## MnCo₂Al₃ (#139)
LDA results
computed band gap E_g: 0.00 eV

## MgGaF₅ (#15), -3.6% equibiaxial strain in (100), other strain components zero
HSE06 results
computed band gap E_g: 8.13 eV

## NaCa₃Ta₂O₉ (#164)
HSE06 results
computed band gap E_g: 0.00 eV

## VRh₇ (#187)
GGA-PBEsol results
computed band gap E_g: 0.00 eV

## BaCaSnO₄ (#36), at the lattice parameters of BaSrSnO₄
r2SCAN0 results
computed band gap E_g: 5.18 eV

## barium chromate (BaCrO₄) (#88), -1.5% uniaxial strain parallel to [100]
DD-RSH-CAM results
computed band gap E_g: 5.55 eV
expt.: unstrained BaCrO4 (Pnma): band gap 2.63 eV (powder, UV-visible diffuse reflectance)

## Sc₅Ag₄Zn (#123)
r2SCAN+D3(BJ) results
computed band gap E_g: 0.00 eV

## Sr2CuO2I (R-3m), -1.6% biaxial strain in the (0001) plane
r2SCAN+D4 results
computed band gap E_g: 2.82 eV

## ordered NaBr₀.₅I₀.₅ (#166)
GGA-PBEsol results
computed band gap E_g: 3.24 eV

## TaCo₂ (#63), at the lattice parameters of TaRh₂
r²SCAN results
computed band gap E_g: 0.00 eV

## CuPTe₃ (#136)
HSE06 results
computed band gap E_g: 0.00 eV

## KAg₂PCl₆ (#146), (0001) in-plane biaxial strain of +2%
HSE06 results
computed band gap E_g: 3.92 eV